HSE06 hybrid DFT run on HfTiGa2Sb2 (space group Imma) finished: mean atomic volume = 20.3 A^3/atom
r2SCAN+D4 run on In2Al3N5 (space group I-4m2, #119) finished: mean atomic volume = 12.2 A^3/atom
PET-MAD-S 1.6 (machine-learned potential) run on antifluorite K2Te, +3% strain applied along the [001] axis finished: mean atomic volume = 45.8 A^3/atom; vs experiment: unstrained K2Te (Fm-3m): volume = 45.15 Å³/atom (diffraction)
r2SCAN+D3(BJ) run on YBr2Cl (space group P1, #1) finished: mean atomic volume = 33.4 A^3/atom
DFT (PBEsol) run on In5P4As (space group I-4m2, #119) finished: mean atomic volume = 25.9 A^3/atom
DFT (PBEsol) run on Cu2Ga2SeTe3 (space group C2, #5) finished: mean atomic volume = 25.4 A^3/atom
PET-OMAD-S (machine-learned potential) run on B3As2Sb (space group I-4m2, #119), (001) biaxial strain, ε = +2% finished: mean atomic volume = 15.3 A^3/atom
MACE-MPA-0 (machine-learned potential) run on Mn3ZnC (space group Pm-3m, #221), (110) biaxial strain, ε = +1.2% finished: mean atomic volume = 11.7 A^3/atom
N12 run on YCuZnAl2 (space group I4mm, #107) finished: mean atomic volume = 17.4 A^3/atom
r2SCAN meta-GGA run on Ba2Rh2Zn (space group Immm, #71) finished: mean atomic volume = 24.6 A^3/atom
r2SCAN meta-GGA run on Hf5ZrC (space group Cm, #8) finished: mean atomic volume = 20.3 A^3/atom
DFT (PBEsol) run on Nb3W5 (space group I-4m2, #119) finished: mean atomic volume = 16.2 A^3/atom